With HSE06, we obtain for Cs2GaH5 (space group I4mm) a calculated E_g of 2.74 eV. Calculations on Ni2GaGe3 (space group C2221) with r2SCAN yield an abs. cross section per particle volume (small sphere in water, 400–700 nm) of 11 μm²/μm³ and an abs. cross section per particle volume (small sphere in water, 700–1350 nm) of 4.3 μm²/μm³. With r2SCAN, we obtain for ThTa2O7 (space group C2/m) a density of states effective mass for electrons of 2.0 m₀, an electron effective density of states (Nc) at 300 K of 7e+19 cm^-3, an energy offset of the second conduction band from the first of 0.29 eV, a hole effective mass of 1.6 m₀, a density of states effective mass of holes of 2.4 m₀ and a VB effective density of states at 300 K of 9.6e+19 cm^-3. Calculations on ErPdSi (space group No. 59) with r2SCAN yield a real part of the dielectric function at 633 nm of 3.6 and an imaginary part of the dielectric function at 633 nm of 16. With HSE06, we obtain for Cr₂MoO₈ (space group No. 35) a calculated smallest direct gap of 2.60 eV. Calculations on La₃AsS₂ (space group No. 71) with r2SCAN+rVV10 yield a reflectance at 450 nm of 24 %, a reflectance at 550 nm of 18 %, a reflectance at 633 nm of 8 % and a reflectance at 650 nm of 7 %. With r2SCAN+rVV10, we obtain for CsMgPO₄·6H₂O (space group No. 186) a mean atomic volume of 9.6 Å^3/atom. As measured, it has a volume of 9.78 Å³/atom (293 K, diffraction). With r2SCAN+rVV10 shifted to the HSE06 gap, we obtain for C₁₆H₁₄BrNO₂ (space group No. 4) a refractive index (589 nm, 12° from c) of 1.71, a refractive index along the b axis at 589 nm of 1.81 and a refractive index for 589 nm light polarised at an angle of 19° to the a-axis of 1.82.